First-principles data

1. NbO6Sr2Y (P2_1/c): BLYP (remark: of the electrons alone, at long wavelengths) refraction index 2.12, birefringence δ 0.0116
2. rock-salt RbCl (Fm-3m): LDA lattice parameter a 6.377 Å [experimental value: a = 6.56 Å (NaCl type (B1))]
3. CeCu2Si2 (I4/mmm): optB86b-vdW B0 119 GPa [experimental value: bulk modulus = 112 GPa (powder, synchrotron X-ray equation of state in a diamond-anvil cell)]
4. orthorhombic CoP: HSE06+D3 c33 364 GPa, c44 125 GPa, c66 149 GPa
5. scheelite-type CaMoO4: HSEsol (remark: the highest of several in any direction) LO(Γ) frequency 955 1/cm
6. EuF3 (Pnma): rVV10 m_spin(Eu) 5.90 μ_B
7. CsCl-type LaMg, r²SCAN-relaxed geometry: RPA E_f -0.1 eV atom⁻¹ [experimental value: formation enthalpy = -17.991 kJ/mol (298 K)]
8. monoclinic MoO2: r²SCANh cell volume per atom 11 Å³ per atom [experimental value: volume = 10.83 Å³/atom (diffraction)]
9. orthorhombic CuLiO4V: PBE cell volume per atom 11 Å³ per atom [experimental value: volume = 10.29 Å³/atom (diffraction)]
10. La5Si3 (I4/mcm): r²SCAN E_f -0.7 eV atom⁻¹
11. half-Heusler MnPtSn (F-43m): r²SCAN lattice parameter a 6.206 Å [experimental value: a = 6.25 Å (cubic half-Heusler, 300 K, powder XRD)]
12. Br5Pb2Rb (I4/mcm): PBE E_f -1.2 eV atom⁻¹
13. CrNaO6Si2 (C2/c): HSEsol m_spin(Cr) 2.41 μ_B [experimental value: ordered moment = 2.3 μB (for Cr)]
14. Cr5B3 (I4/mcm): BEEF-vdW E_f -0.4 eV atom⁻¹ [experimental value: formation enthalpy = -248.9 kJ/mol, or -0.3225 eV/atom (tetragonal, 298 K)]
15. Ba2GdInTe5 (Cmc2_1), after r2SCAN+rVV10 structural relaxation: LC-ωPBE theoretical direct band gap 5.67 eV
16. tephroite (Mn2O4Si): HSE06+D3 (remark: D3 may have made this false) theoretical direct band gap 3.84 eV